Q: What does HSE06 give for an atomically thin sheet of WS2 (tungsten(IV) sulfide) (lattice fixed to that of WSe2)?
A: The CBM depth below vacuum is 4.55 eV.

Task: estimate the PBE result for Nb3TaN4 in Pm-3m (on the lattice of Nb3VN4) (remark: doubtful).
Answer: DOS within ~0.2 eV of E_F 0.399 states/eV per atom

Q: What does LDA give for stannite-type copper zinc tin selenide (-2% axial strain in the [001] direction)?
A: The atomic volume is 22.1 Å³ per atom.
Measurements on unstrained Cu2ZnSnSe4 (I-42m) find a volume of 22.93 Å³/atom (diffraction).

Task: estimate the vdW-DF-cx result for monoclinic Mo3WO12 in Pm.
Answer: theoretical minimum direct band gap 2.230 eV

Task: estimate the PBE result for hcp Pd in P63/mmc.
Answer: B_0 166 GPa
Experiment gives Pd (Fm-3m) a bulk modulus of 195 GPa (corrected for zero-point effects).

Q: What does r2SCAN give for SrPd2Sb2 in I4/mmm (on the lattice of SrPd2As2)?
A: The DOS within ~0.2 eV of E_F is 0.308 states/eV per atom.

Q: What does PET-MAD-S 1.6+D3(BJ) (machine-learned potential) give for Mo2SeTe3 in P3m1 (+2% uniaxial strain along [11-20], other dimensions held)?
A: The lowest q = 0 optical phonon frequency ν_opt (minus sign if imaginary) is 18.55 cm⁻¹.

Task: estimate the PBEsol result for trigonal AlGaB2N4 in P3m1 (-4.5% biaxial (0001) strain at constant perpendicular cell length).
Answer: strain-induced change in total energy 71.38 meV atom⁻¹ and average in-plane stress (σ_xx + σ_yy)/2 (tensile > 0) -33.11 GPa

Task: estimate the PBE result for hexagonal HfTa3C2 in P63/mmc.
Answer: DOS within ~0.4 eV of E_F 0.578 states/eV per atom

Task: estimate the PBEsol result for GaP (gallium monophosphide).
Answer: electron band mass 0.30 m_0
Experimentally, it has an electron mass of 0.25 m_e (n-type, cyclotron mass, B along [100], pulsed-field cyclotron resonance).

Task: estimate the HSE06@PBE result for β-quartz silicon(IV) oxide (+2% isotropic strain within the (0001) plane).
Answer: theoretical bandgap energy 7.30 eV
Measurements on unstrained SiO2 (phase not stated) find a band gap of 9.0 eV (300 K).

Q: What does PBE give for SnO2 in Pbca?
A: The crystal density is 6.323 g/cm^3, the mean nearest-neighbour distance is 2.077 Å, the unit-cell parameter a is 5.565 Å, the b-axis length is 9.766 Å, the length of lattice vector c is 5.826 Å and the mean Sn-site bond distance (CN = 6) is 2.094 Å.
In experiments on SnO2 (cassiterite, P42/mnm), the density is 7 g/cm³ (synthetic).

Q: What does GW (G₀W₀@PBEsol) give for 2H-MoTe2 in P63/mmc?
A: The theoretical minimum direct band gap is 1.289 eV.
Experiment gives MoTe2 (P63/mmc) a smallest direct gap of 1.06 eV (spectroscopic ellipsometry).

Task: estimate the PBEsol result for orthorhombic Sr2PbO4 (strontium orthoplumbate) in Pbam (+0.75% axial strain in the [100] direction).
Answer: unit-cell parameter a 6.196 Å, b-axis length 10.05 Å, length of lattice vector c 3.506 Å, crystal density 6.792 g/cm^3, mean nearest-neighbour distance 2.286 Å and distance from lead to the closest atom in its first coordination shell 2.129 Å
Measurements on Sr2PbO4 (Pbam) find a = 6.155, b = 10.06, c = 3.498 Å (diffraction, on the paper's own axes).

Task: estimate the EAM (force field) result for tetragonal Ni3PtCo3Fe in P4mm.
Answer: B_0 179 GPa

Task: estimate the EAM (force field) result for orthorhombic Al6TaTi in Cmmm (-3% isotropic strain within the (001) plane) (remark: doubtful: it relaxed to a cell whose proportions differ from the given one's by over 8%).
Answer: strain-induced change in total energy 15.21 meV atom⁻¹ and average in-plane stress (σ_xx + σ_yy)/2 (tensile > 0) -4.886 GPa

Task: estimate the PBEsol result for cubic Cd4TeSe3 in P-43m (remark: without LO-TO splitting).
Answer: maximum zone-center phonon frequency (no LO-TO splitting) 177 cm⁻¹

Task: estimate the rVV10 result for orthorhombic AlBN2 in Pmm2 (under an applied pressure of 1.5 GPa).
Answer: atomic volume 10.9 Å³ per atom

Task: estimate the PBE result for orthorhombic Ga3PAs2 in Imm2.
Answer: atomic volume 23.2 Å³ per atom

Task: estimate the PBE+D3(BJ) result for CdI2-type platinum(IV) selenide (under an applied pressure of 0.5 GPa).
Answer: atomic volume 19.6 Å³ per atom
Experimentally, PtSe2 (P-3m1) at ambient pressure has a volume of 20.18 Å³/atom (diffraction).

Q: What does PBE+D3(BJ) give for ScSbSe2Te in R3m (+0.75% uniaxial strain along [1-100])?
A: The atomic volume is 26.3 Å³ per atom.

Q: What does SevenNet-0 (machine-learned potential) give for B1 cadmium(II) selenide (relaxed from Pnma) (remark: doubtful: it includes the strain energy of another functional's geometry)?
A: The heat of formation is -0.47 eV atom⁻¹.
Experiment gives CdSe (P63mc) a formation enthalpy of -144 kJ/mol, or -0.748 eV per atom (at 298 K, from vapour pressures and emf measurements).

Q: What does SevenNet-0 (machine-learned potential) give for tetragonal Pd9FeMn2 in P4/mmm?
A: The atomic volume is 15.1 Å³ per atom.

Task: estimate the LDA result for rock-salt HfC in Fm-3m.
Answer: atomic volume 12.0 Å³ per atom